tetragonal Na3SbS4 (space group P-421c) by optB86b-vdW -> calculated band gap 1.80 eV
BiBa6B3S12 (space group #14) by BEEF-vdW -> calculated band gap 2.67 eV
Cu3PS4 (space group #31) by RPBE -> calculated band gap 0.87 eV
GdCd4O(BO3)3 (space group Cm) by HSE06 -> calculated band gap 3.69 eV
rock-salt ScN by revPBE+D3 -> calculated band gap 0.00 eV [lab value: band gap 0.9 eV]
tetragonal MoBaO4 by PBE0 -> calculated band gap 6.50 eV [lab value: optical gap 4.3 eV (scheelite, powder, solid-state synthesis at 900 C, crystallite size 154 nm, UV-Vis absorption)]
cubic Rb2TeBr6, on the r2SCAN+rVV10 structure by HLE17 -> calculated band gap 2.21 eV [lab value: optical gap 2.07 eV (powder, UV-visible absorption edge)]
monoclinic WCaSr2O6 by HSE06+D3 -> calculated band gap 4.75 eV [lab value: band gap 3.51 eV (double perovskite, powder, optical gap quoted from earlier work)]
Fe2Se3O9 (space group #176) by B3LYP -> calculated band gap 3.65 eV
zinc-blende BSb by r²SCANh -> calculated band gap 1.28 eV
Sr2(VO)3(SeO3)5 (space group Pnma) by LAK -> calculated band gap 2.06 eV
RbAuCl4 (space group C2/c) by HSEsol -> calculated band gap 3.34 eV [lab value: optical gap 2.37 eV (layered ABX4 type, monoclinic, powder absorption spectroscopy)]
ZrSeS (space group P3m1) by LDA -> calculated band gap 0.25 eV [lab value: ZrSeS (P-3m1): band gap 1.46 eV (single crystal, n-type, approximate)]
CrC6O6 (space group #62) by MS2 -> calculated band gap 3.81 eV
orthorhombic I, on the r2SCAN+rVV10 structure by G0W0 from PBE -> calculated band gap 1.77 eV [lab value: band gap 1.3 eV]
Na2SiO3 (space group #36) by rVV10 -> calculated band gap 3.65 eV